First-principles data

BaCaP (P4/nmm, no. 129)
functional: hybrid DFT (HSE06)
volume per atom: 30.3 Å^3/atom

CSi (P4₁22, no. 91)
functional: GFN1-xTB (tight binding)
volume per atom: 11.6 Å^3/atom
experimental value: CSi (R3m): volume = 10.35 Å³/atom (diffraction)

LaMnNP (P4/nmm, no. 129), (001)-plane biaxial strain: +3%
functional: DFT (PBEsol)
strain energy per atom: 20.56 meV per atom
average in-plane normal stress (+ tensile, − compressive): 7.126 GPa

Cu₄PbS₄Se₂Ti (Cm, no. 8)
functional: PET-MAD-S 1.6 (machine-learned potential)
volume per atom: 20.7 Å^3/atom

Mn2Nb2Cr3Ru (Pmmm)
functional: DFT (LDA)
remark: doubtful
calculated bandgap energy: 0.00 eV

CaO₆SeZr (P312, no. 149)
functional: DFT (r2SCAN)
elastic stiffness c33: 117.1 GPa
elastic stiffness c44: 42.71 GPa
Hill-averaged Poisson ratio: 0.297
polycrystalline longitudinal sound velocity: 6.394 km/s
polycrystalline transverse sound velocity: 3.437 km/s
Debye characteristic temperature from elastic data: 486.8 K

C₈H₆I₂N₂ (Pca2₁, no. 29)
functional: rVV10
remark: without LO-TO splitting
highest Γ-point phonon frequency: 3363 cm-1

PdSb₂U (P4/nmm, no. 129), (001)-plane biaxial strain: +3%
functional: hybrid DFT (HSE06)
calculated bandgap energy: 0.00 eV

Co₂CuIn₄ (C2/m, no. 12)
functional: PBEsol+DMFT
maximum long-time d-shell magnetic moment in the paramagnetic phase: 0.829 μ_B
largest instantaneous d-shell magnetic moment: 1.565 μ_B
mass enhancement factor: 2.426

OPb₂S (Pmma, no. 51)
functional: WC
E_form: -0.71 eV per atom

IPSr₂ (R3̄m, no. 166)
functional: hybrid DFT (HSE06)
calculated bandgap energy: 2.37 eV

GeSi5 (P-3m1), +1% uniaxial strain along [0001]
functional: GFN1-xTB (tight binding)
m_e*: 0.34 m0

PRbZn (P6̄m2, no. 187)
functional: hybrid DFT (HSE06)
calculated direct gap E_g,dir: 1.433 eV
VRH shear modulus G: 25.79 GPa
Young's modulus (Voigt–Reuss–Hill average): 62.97 GPa
elastic stiffness c11: 108.0 GPa
elastic stiffness c12: 30.36 GPa
elastic stiffness c13: 7.54 GPa

Pb₂S₅Zn₃ (R3m, no. 160), at a pressure of 4.5 GPa
functional: hybrid DFT (HSE06)
calculated bandgap energy: 1.15 eV

MoS₆Sr₃ (P2₁/c, no. 14)
functional: B3LYP
calculated bandgap energy: 1.09 eV

GaHf₄Mo (P4/mcc, no. 124)
functional: SevenNet-0 (machine-learned potential)
VRH shear modulus G: 15.92 GPa
Young's modulus (Voigt–Reuss–Hill average): 45.53 GPa
elastic stiffness c11: 117.4 GPa
elastic stiffness c12: 103.6 GPa
elastic stiffness c13: 96.28 GPa
elastic stiffness c33: 154.2 GPa

Ga₂SeTe₂ (Imm2, no. 44)
functional: hybrid DFT (HSE06)
volume per atom: 30.3 Å^3/atom

O₂SSc₆Zr₃ (C2/m, no. 12), +6.75% [001]/[010] shear strain
functional: TASK
electronic density of states near the Fermi level (within about 0.4 eV): 0.732 states/eV per atom

Ta2Ir5RuGe4 (I4/mmm), +1.6% biaxial strain in the (001) plane
functional: hybrid DFT (HSE06)
remark: doubtful
strain energy per atom: 11.08 meV per atom

Co₃Cu₅Pt₄ (P3m1, no. 156), -0.75% strain applied along the [112̄0] axis
functional: DFT (r2SCAN)
calculated bandgap energy: 0.00 eV

AgAuNiSn (P3m1, no. 156)
functional: PET-OMat-S (machine-learned potential)
E_form: 0.12 eV per atom

Pt (Im-3m)
functional: DFT (PBEsol)
volume per atom: 15.2 Å^3/atom
experimental value: Pt (Fm-3m): volume = 15.09 Å³/atom (diffraction)

C₄H₁₀S (P1, no. 1)
functional: DD-PBE0
calculated bandgap energy: 7.19 eV

As₂Au₂BaCd (P3̄m1, no. 164)
functional: DFT (PBEsol)
volume per atom: 22.6 Å^3/atom

Al₃Co₂Hf₃Rh (P6̄2m, no. 189)
functional: r²SCAN+rVV10
E_form: -0.63 eV per atom

C₂₂H₄F₈O₂ (P1̄, no. 2), at a pressure of 6 GPa
functional: PET-MAD-S 1.6+D3(BJ) (machine-learned potential)
remark: without LO-TO splitting
highest Γ-point phonon frequency: 3304 cm-1

CsNbO₄Rb₂ (Ama2, no. 40)
functional: DFT (LDA)
hole eff. mass (directional harmonic avg.): 2.474 m0

GeMgO₃ (R32, no. 155)
functional: SevenNet-l3i5 (machine-learned potential)
K_0: 172 GPa
experimental value: GeMgO3 (ilmenite structure, R-3): bulk modulus = 187 GPa (isothermal, pressure derivative assumed 4, static compression)

Sn2Cd3Se2Te3 (Imm2)
functional: DFT (r2SCAN)
E_form: -0.42 eV per atom

Al₂AsGa₂Sb₃ (Pmm2, no. 25), Pm ordered phase
functional: DFT (PBEsol)
ΔE vs. Pmm2 order: 0.929 meV per atom

Pd6In2BiSb (P-6m2), on the lattice of Ni6In2BiSb
functional: vdW-DF
calculated bandgap energy: 0.00 eV

C₁₂H₄I₄Se₂S₄ (P1̄, no. 2)
functional: r²SCAN+D3(BJ)-ATM
volume per atom: 17.9 Å^3/atom